{"compound": "tetragonal N3Ti2Zr", "space_group": "#139", "method": "rSCAN", "theoretical energy band gap [eV]": 0.0}
{"compound": "BiSbSe2Te", "system": "sheet", "method": "DFT (LDA)", "theoretical energy band gap [eV]": 0.9}
{"compound": "monoclinic Ag7LiO4", "space_group": "#12", "system": "(100) in-plane biaxial strain of +1.5%", "method": "DFT (PBEsol)", "theoretical energy band gap [eV]": 0.4}
{"compound": "wurtzite Si0.5Ge0.5", "system": "(0001) in-plane biaxial strain of +3%", "experiment": "Si0.5Ge0.5 (alloy, amorphous): optical gap 1.45 eV (film, hydrogenated a-Si,Ge:H, about 50 at.% Ge, glow discharge, Tauc plot)", "method": "GFN1-xTB (tight binding)", "theoretical energy band gap [eV]": 0.3}
{"compound": "B1 HLi", "system": "[111] axis strained uniaxially by +2%", "method": "GW (G₀W₀@PBEsol)", "theoretical energy band gap [eV]": 4.7}
{"compound": "tetragonal BaO9Sr2Ti3", "space_group": "#123", "method": "WC", "theoretical energy band gap [eV]": 1.8}
{"compound": "rhombohedral BrClLiNa", "space_group": "#160", "system": "[0001] axis strained uniaxially by -0.75%", "method": "HSE06@PBE", "theoretical energy band gap [eV]": 5.6}
{"compound": "TaNbN", "space_group": "Cm", "system": "+4.5% biaxial strain in the (001) plane, other dimensions held", "method": "DFT (PBE)", "theoretical energy band gap [eV]": 0.0}
{"compound": "monoclinic Ge3HfN8SiSn", "space_group": "#6", "system": "[100] axis strained uniaxially by -0.75%", "method": "PBE0@PBE", "theoretical energy band gap [eV]": 3.4}
{"compound": "LiBO2", "space_group": "I-42d", "experiment": "LiBO2 (P21/c): optical gap 7.56 eV (vacuum-UV transmission cutoff)", "method": "GW (G₀W₀@PBE)", "theoretical energy band gap [eV]": 9.9}
{"compound": "orthorhombic Al2In2Sr", "space_group": "#44", "method": "DFT (LDA)", "theoretical energy band gap [eV]": 0.0}
{"compound": "Ba3Ti2PbO9", "space_group": "Cmmm", "method": "HSEsol", "theoretical energy band gap [eV]": 2.7}